DFT results

(100) Al5 As2 P3 surface (Imm2), 5.9 Å film
functional: DFT (PBEsol)
calculated band gap Eg: 0.27 eV

C40 TaSi2 (P6222)
functional: DFT (PBE)
calculated band gap Eg: 0.00 eV
experiment: band gap = 0 eV (a metal, no gap)

(11-20) Cd1 Cl1 H1 O1 surface (P6_3mc), 9.1 Å film
functional: r2SCAN+rVV10
calculated band gap Eg: 3.47 eV

(010) Ge2 Nb1 Si2 W1 surface (Cm), 6.6 Å film
functional: rev-vdW-DF2
calculated band gap Eg: 0.00 eV